DFT results

r²SCAN+D3(BJ) gives a Hg atom occupying an In lattice site in indium tantalate (space group Pnc2, orthorhombic) (1/4 substitution) a total spin magnetic moment of the cell of 1 Bohr magnetons and a maximum local spin moment of 0.243 Bohr magnetons.
MS-B86bl predicts that a neutral Fe vacancy in Ba3Fe2InO9 (space group P-3m1) (30-atom cell) (remark: doubtful) has an electron spin polarization in an energy window around EF of -42.58 % and a total spin magnetic moment of the cell of 10.36 Bohr magnetons.
DFT-PBEsol predicts that MoRu4Al3 (space group I4/mmm, tetragonal) has a DOS within ~0.2 eV of EF of 0.408 states/eV per atom, an isotropic shear modulus μ (Hill approximation) of 119.1 GPa, a Hill-averaged Young's modulus of 307.6 GPa, an elastic stiffness c11 of 409.9 GPa, an elastic stiffness c12 of 160.7 GPa and an elastic stiffness c13 of 164.7 GPa.
In experiments on bulk CaMoO4 (I41/a), the band gap is 4.76 eV (single crystal, optical absorption edge). DFT-PBEsol gives a (110) slab of calcium molybdate (space group I41/amd, tetragonal) (7.8 Å thick layer) a calculated lowest direct bandgap of 3.672 eV.
r²SCAN+D3(BJ) predicts that a neutral S vacancy in Nb2SSe3 (space group P-6m2) (36-atom cell) has an average displacement of first-nearest-neighbor atoms away from the defect site of 0.236 angstrom and a largest atomic shift in the host crystal of 0.695 angstrom.
DFT-HSE06 predicts that a (010) slab of UReB4 (space group Cmmm, orthorhombic) (9.3 Å thick layer) (remark: doubtful: it includes the strain energy of another functional's geometry) has a surface formation energy of 2.94 J/m^2.
rev-vdW-DF2 gives a neutral Sn-site vacancy in a sheet of SnTeS4 (supercell of 36 atoms) an E_vac − E_CBM of 6.20 eV.
In experiments on AgCNS (C2/c), the band gap is 3.4 eV (powder, nanostructure, diffuse reflectance). DFT-HSE06 gives a Zn atom occupying an Ag lattice site in orthorhombic AgCNS (1/8 substitution) a calculated widest band gap in the vicinity of the Fermi level of 2.783 eV and a calculated gap between the highest occupied and lowest unoccupied levels of 0.000 eV.